DFT (PBE) predicts that Te (space group Pm-3m) has an average volume per atom of 33 Å^3/atom. As measured, Te (P3121) has a volume of 33.94 Å³/atom (diffraction).

DFT (PBEsol) predicts that orthorhombic In2TeS (space group Fmmm, no. 69) ((001) biaxial strain, ε = +0.5%) has an average volume per atom of 28 Å^3/atom.

DFT (PBEsol) predicts that monoclinic CrLiS2 (space group C2/m, no. 12) has an average volume per atom of 15 Å^3/atom. Measurements on CrLiS2 (P-3m1) find a volume of 15.57 Å³/atom (diffraction).

MACE-MPA-0 (machine-learned potential) gives monoclinic Ni5Pd3Si8 (space group Pm, no. 6) an average volume per atom of 13 Å^3/atom.

r2SCAN+rVV10 gives tetragonal PbZnPdRu (space group P4mm, no. 99) ((001) biaxial strain, ε = -1.6%) an average volume per atom of 16 Å^3/atom.

r2SCAN+D3(BJ)-ATM predicts that trigonal GaAl5P6 (space group P31m, no. 157) ((0001) biaxial strain, ε = +0.8%) has an average volume per atom of 21 Å^3/atom.

DFT (PBE) gives orthorhombic Co3Mo3Ta2 (space group Amm2, no. 38) (under 7.5 GPa pressure) an average volume per atom of 14 Å^3/atom.

DFT (PBEsol) gives rhombohedral Fe2BiTiO6 (space group R3, no. 146) (under 1.5 GPa pressure) (remark: not the ground state) an average volume per atom of 11 Å^3/atom.

DFT (PBEsol) predicts that orthorhombic Tl2ClBr (space group Imma, no. 74) has an average volume per atom of 33 Å^3/atom.

MACE-MPA-0 (machine-learned potential) predicts that orthorhombic In2Cu3Ag (space group Amm2, no. 38) ((001) biaxial strain, ε = -1.2%) has an average volume per atom of 16 Å^3/atom.

r2SCAN meta-GGA predicts that 2H-aluminum monophosphide ((11-20) biaxial strain, ε = -2.4%) has an average volume per atom of 20 Å^3/atom.

DFT (PBEsol) predicts that Mg3Zn2S5 (space group Immm) (-2% uniaxial strain along [010]) has an average volume per atom of 17 Å^3/atom.

DFT (PBEsol) gives tetragonal ScRuLa2O6 (space group I4/m, no. 87) an average volume per atom of 12 Å^3/atom.

DFT (PBE) predicts that Ba2ScBiO6 (space group P4/mmm) has an average volume per atom of 15 Å^3/atom.

DFT (PBEsol) gives rhombohedral Sn2Li2C3 (space group R3m, no. 160) (under 4 GPa pressure) an average volume per atom of 13 Å^3/atom.

DFT (PBE) gives Ta2O5 (space group Pmmn) (+0.75% biaxial strain in the (010) plane) an average volume per atom of 14 Å^3/atom. As measured, unstrained Ta2O5 (Pmmm) has a volume of 12.73 Å³/atom (diffraction).

DFT (PBE) predicts that hexagonal Cd2Hf (space group P6_3/mmc, no. 194) ((0001) biaxial strain, ε = -2%) has an average volume per atom of 21 Å^3/atom.

DFT-LDA gives cubic red copper oxide (space group Pn-3m, no. 224) an average volume per atom of 12 Å^3/atom. Experimentally, it has a volume of 12.97 Å³/atom (diffraction).

DFT (PBEsol) predicts that monoclinic InAlGa2AsP3 (space group Cm, no. 8) has an average volume per atom of 22 Å^3/atom.

GFN1-xTB (tight binding) gives 3C-SiC (space group F-43m) (+3% biaxial strain in the (110) plane) an average volume per atom of 12 Å^3/atom. As measured, unstrained SiC (F-43m) has a volume of 10.35 Å³/atom (diffraction).

Tersoff (force field) predicts that beta-quartz silicon(IV) oxide ((11-20) biaxial strain, ε = +1.6%) has an average volume per atom of 14 Å^3/atom. Measurements on unstrained SiO2 (P6222) find a volume of 13.23 Å³/atom (diffraction).

rev-vdW-DF2 predicts that trigonal NbSi3C2Ge2 (space group P3m1, no. 156) has an average volume per atom of 15 Å^3/atom.

DFT (PBEsol) predicts that orthorhombic RhRu2 (space group Cmcm, no. 63) has an average volume per atom of 13 Å^3/atom.

r2SCAN meta-GGA predicts that trigonal Mo2WHfN4 (space group P3m1, no. 156) has an average volume per atom of 10 Å^3/atom.

PET-OMat-S (machine-learned potential) predicts that monoclinic TaSi5C3Ge3 (space group Pm, no. 6) has an average volume per atom of 15 Å^3/atom.

PBE+U gives cubic Ni4FeCdO8 (space group F-43m, no. 216) an average volume per atom of 11 Å^3/atom.

DFT-LDA gives orthorhombic GaCsOSe (space group Pmm2, no. 25) (under 0.5 GPa pressure) an average volume per atom of 24 Å^3/atom.

r2SCAN meta-GGA predicts that trigonal SnSi7C8 (space group P3m1, no. 156) has an average volume per atom of 11 Å^3/atom.

r2SCAN+rVV10 predicts that rhombohedral SnGe4S2Se3 (space group R3m, no. 160) has an average volume per atom of 23 Å^3/atom.

DFT (PBE) predicts that tetragonal Nb2CN (space group P4/nmm, no. 129) has an average volume per atom of 11 Å^3/atom.

DFT-LDA predicts that monoclinic SnTaSe4 (space group P2/m, no. 10) (under uniaxial strain of +1.5% in the [001] direction) has an average volume per atom of 24 Å^3/atom.

DFT-LDA gives AuCuSn2 (space group R-3) (-1% biaxial strain in the (0001) plane) an average volume per atom of 20 Å^3/atom.